- Fr2HgF2Cl2 (I4/mmm), (100) surface, 9.9 Å film: hybrid DFT (HSE06) calculated electronic band gap 3.96 eV
- Mg-Ga-Sn compound Mg4GaSn5 (#123): HISS calculated electronic band gap 0.00 eV
- nickel antimonide Ni3Sb (#139), (100) slab, 9.2 Å thick layer: hybrid DFT (HSE06) calculated electronic band gap 0.00 eV
- Ta4W3Mo4 (C2/m), (110) surface, 8.9 Å film: SG4 calculated electronic band gap 0.00 eV
- Pb3S2I2 (#12), (110) slab, 12.3 Å thick layer: r2SCAN+SOC calculated electronic band gap 1.80 eV
- In4Bi3Sb (I4mm): hybrid DFT (HSE06) calculated electronic band gap 0.00 eV
- Pt4Pd3Sb (I4/mmm), (100) surface, 9.9 Å film: hybrid DFT (HSE06) calculated electronic band gap 0.00 eV
- CsKCd2Sb2 (P-3m1): hybrid DFT (HSE06) calculated electronic band gap 0.69 eV
- Pt2GeSn (Pmmn), (100) surface, 7.9 Å film: DFT (LDA) calculated electronic band gap 0.00 eV
- Al2SiTe (#122), (110) slab, 18.9 Å thick layer: r2SCAN+SOC calculated electronic band gap 0.79 eV
- CoAl6Ge2 (P-62m), (10-10) surface, 23.0 Å film: hybrid DFT (HSE06) calculated electronic band gap 0.00 eV
- lanthanum rhodium nickel phosphide LaRhNiP2 (#129), (100) slab, 6.1 Å thick layer: PBEsol+DMFT calculated electronic band gap 0.00 eV
- TiRuSi (Pnma), (010) surface, 5.9 Å film: hybrid DFT (HSE06) calculated electronic band gap 0.00 eV
- magnesium zinc oxide MgZnO2 (#129), (100) slab, 4.5 Å thick layer: DFT (LDA) calculated electronic band gap 0.00 eV; vs experiment: MgZnO2 (alloy, P63mc): band gap = 4.5 eV (film)
- Ga2TeS (#186), isolated sheet, 1 ML: DFT (LDA) calculated electronic band gap 0.89 eV
- half-Heusler HoNiBi: PBEsol+SOC calculated electronic band gap 0.00 eV